Simulation summary

With r2SCAN, we obtain for AuZnGa in F-43m an E_form of -0.21 eV/atom.

Calculations on Sc4Ni3Ga in R-3m with r2SCAN yield an E_form of -0.51 eV/atom.

Calculations on Bi5Zr2O12 in C2/m with r2SCAN yield an E_form of -1.94 eV/atom.

Calculations on Pd4Al in P2_13 with r2SCAN yield an E_form of -0.52 eV/atom.

Calculations on CuHgMn2O6 in P-1 with HSEsol yield an E_form of -1.24 eV/atom.

With r2SCAN, we obtain for CsTe4 in P2_1/c an E_form of -0.48 eV/atom.

Calculations on HfIrZn in Cmcm with r2SCAN yield an E_form of -0.82 eV/atom.

Calculations on Zn2GeO4 (zinc orthogermanate) in Pnma with r2SCAN yield an E_form of -1.71 eV/atom.

With r²SCAN+rVV10, we obtain for Zr4Co2In5 in P2/m an E_form of -0.42 eV/atom.

Calculations on MoSi in P2_13 with r2SCAN yield an E_form of -0.32 eV/atom.

Calculations on Er3Pd2CuIn3 in P-62m with r²SCAN+rVV10 yield an E_form of -0.81 eV/atom.

With r2SCAN, we obtain for Pd2InTe in P2_1/c an E_form of -0.48 eV/atom.

Calculations on BaSmAl4 in F-43m with r2SCAN yield an E_form of -0.34 eV/atom.

Calculations on RaSrTi2O6 in I4mm with HSE06 yield an E_form of -3.16 eV/atom.

With r2SCAN, we obtain for Fe6BP in C2 an E_form of -0.20 eV/atom.

Calculations on La3Si6N11 in P4bm with r2SCAN yield an E_form of -1.53 eV/atom.

Calculations on Cs2MgInBr6 in Fm-3m with r²SCAN+rVV10 yield an E_form of -1.60 eV/atom.

With r2SCAN, we obtain for CaMgSn in Pnma an E_form of -0.65 eV/atom.

Calculations on Ba3Bi5O12 in Ia-3d with r2SCAN yield an E_form of -1.70 eV/atom.

Measurements on Bi2Ge2Te5 (P-3m1) find a formation enthalpy of -210 kJ/mol (powder, 298 K, EMF of concentration cells). Calculations on trigonal Bi2Ge2Te5 with r²SCAN+D4 yield an E_form of -0.15 eV/atom.

Calculations on TaI2Cl2 in Immm with HSE06+D3 yield an E_form of -1.02 eV/atom.

With HSE06, we obtain for ZnGaPS in Pmm2 an E_form of -0.65 eV/atom.

Calculations on GeSbS in C2/m with rev-vdW-DF2 yield an E_form of -0.11 eV/atom.

With HSE06, we obtain for Hg2GeS4 in I-42m an E_form of -0.32 eV/atom.